First-principles data

Compound; Symmetry; System; Method; Remark; Result; expt.
PbZn3Se4 (lead zinc selenide); P-43m; -; MACE-MPA-0 (machine-learned potential); -; formation energy -0.55 eV per atom; -
VPd2 intermetallic; Immm; -; r2SCAN meta-GGA; -; "density of states within about 0.2 eV of the Fermi level 0.803 states/eV per atom; mean Fermi velocity 4.176 10⁵ m/s; Drude plasma energy (mean over directions) 5.544 eV; resistivity times mean free path, ρλ (mean over directions) 7.556 10⁻¹⁶ Ω m²"; -
Ge1 O6 Sr2 Ti1; Fm-3m; -; HSE06 hybrid DFT; -; computed smallest direct gap 4.461 eV; -
Cu2 Ge1 Hg1 S1 Se2 Te1; P1; -; HISS; doubtful; computed smallest direct gap 1.060 eV; -
Na4In2PSb; Amm2; -; r2SCAN meta-GGA; -; volume 26.2 Å³ per atom; -
ordered LiIn0.5Ga0.5Te2; I-4; -; PET-OMat-S (machine-learned potential); -; formation energy -0.64 eV per atom; -
Nb6MoZn intermetallic; I4/mmm; -; HSEsol; -; density of states within about 0.2 eV of the Fermi level 0.843 states/eV per atom; -
Ca1 F6 Ge1; R-3m; -; r2SCAN meta-GGA; -; formation energy -3.24 eV per atom; -
Li2TeI6; R-3; -; optB88-vdW; -; mean electron effective mass 1.04 electron masses; -
BeZnS2 (beryllium zinc sulfide); R3m; -; r2SCAN meta-GGA; -; "lattice constant a 3.630 Å; lattice constant c 17.86 Å; density 3.384 g/cm³; mean distance to the nearest neighbour 2.163 Å; shortest distance from Zn to its first shell of neighbours 2.281 Å; longest distance from Zn to its first shell of neighbours 2.317 Å"; -
Hf2Mo intermetallic; Cmcm; at the lattice parameters of Ta2Mo; rev-vdW-DF2; -; density of states within about 0.2 eV of the Fermi level 1.116 states/eV per atom; -
arsenopyrite-type FeAsTe; -; [010] axis strained by -3%, remaining dimensions unchanged; r2SCAN meta-GGA; -; lowest optical phonon at the zone centre (negative if imaginary) 104.8 cm⁻¹; -
La2CuC; Immm; -; DFT (PBEsol); -; formation energy -0.04 eV per atom; -
Rb2KTlI4 (rubidium potassium thallium iodide); P2/m; [100] axis strained by +2.4%, remaining dimensions unchanged; rev-vdW-DF2; -; "energy relative to the unstrained cell 1.592 meV/atom; uniaxial stress, positive in tension 0.441 GPa"; -
Nb2Pd3 intermetallic; Immm; -1.5% uniaxial deformation along [010]; r²SCAN+SOC; -; "density of states within about 0.2 eV of the Fermi level 0.685 states/eV per atom; energy relative to the unstrained cell 1.692 meV/atom; uniaxial stress, positive in tension -2.418 GPa"; -
ordered HgS0.25Te0.75; P3m1; -; PBEsol+D3(BJ); -; formation energy -0.09 eV per atom; -
ordered Hf0.5Ti0.5N; Pmma; -; r2SCAN meta-GGA; -; "density 9.911 g/cm³; mean distance to the nearest neighbour 2.197 Å; lattice constant a 5.297 Å; lattice constant b 3.049 Å; lattice constant c 5.277 Å; mean distance from the Ti site to its 6 nearest neighbours 2.202 Å"; -
1T-VSe2; P-3m1; -; HSE06+D3(BJ); -; net magnetic moment 0.34 μB per atom; -
Zr3Au2Ga intermetallic; P4/mmm; -; HSE06 hybrid DFT; -; computed band gap 0.00 eV; -
Y3GaO6; Cmc21; at 12 GPa; r2SCAN meta-GGA; -; computed band gap 4.65 eV; Y3GaO6 (Cmc21) at ambient pressure: band gap 5.49 eV (powder, UV-visible absorption)
RuPdGe2 (ruthenium palladium germanide); P4/mmm; -; DFT (PBEsol); -; "density of states within about 0.2 eV of the Fermi level 0.496 states/eV per atom; mean Fermi velocity 5.021 10⁵ m/s; shear modulus (Hill average) 42.39 GPa; Young's modulus (Hill average) 118.1 GPa; elastic constant C11 272.7 GPa; elastic constant C12 133.1 GPa"; -
Br1 O4 Y3; P4/mmm; -; MACE-MPA-0 (machine-learned potential); without LO-TO splitting; highest zone-center phonon frequency 546 cm⁻¹; -
full-Heusler NbFe2Al; Fm-3m; +2% biaxial strain in the (110) plane; DFT (PBEsol); without LO-TO splitting; highest zone-center phonon frequency 349 cm⁻¹; -
C2H3AgClN; P21/m; at 6 GPa; HSE06+D3(BJ); -; computed smallest direct gap 4.068 eV; -